Within PBEsol, Si4GeC2Sn (Pm) (+3% biaxial strain in the (100) plane) is found to have a volume of 17 Å³ per atom.

Within PBEsol, HfNb2TiO8 (Cmm2) (remark: doubtful) is found to have a density of states within about 0.4 eV of the Fermi level of 0.474 states/eV per atom and a spin polarisation near the Fermi level of 37.98 %.

WMo3S3Te5 (Pm, No. 6) (P = 4 GPa) was studied in LDA, where its mean electron mass equals 0.51 electron masses.

Within LDA, Sc2Al3BN6 (P3m1) is found to have a computed smallest direct gap of 2.198 eV.

Within PBE, Mn2NF (R-3m, No. 166) (keeping the Fe2NF lattice) is found to have a density of states within about 0.2 eV of the Fermi level of 0.653 states/eV per atom, a mean Fermi velocity of 2.432 10⁵ m/s, a spin polarisation near the Fermi level of -40.16 % and a largest spin moment on one atom of 2.413 μB.

ZnV2O6 (zinc metavanadate) (C2, No. 5) (P = 5 GPa) was studied in PBEsol, where its volume equals 10 Å³ per atom. In experiments on ZnV2O6 (C2) at ambient pressure, the volume is 11.07 Å³/atom (diffraction).

CuBiSe2 (R3m, No. 160) was studied in AM05, where its energy of formation equals 0.0 eV per atom. Experiment gives CuBiSe2 (phase not stated) a formation enthalpy of -105.9 kJ/mol, or -0.2744 eV/atom (298 K, EMF).

Within PBEsol, GaAlAsSb (P3m1, No. 156) (P = 1.5 GPa) is found to have a computed band gap of 0.3 eV.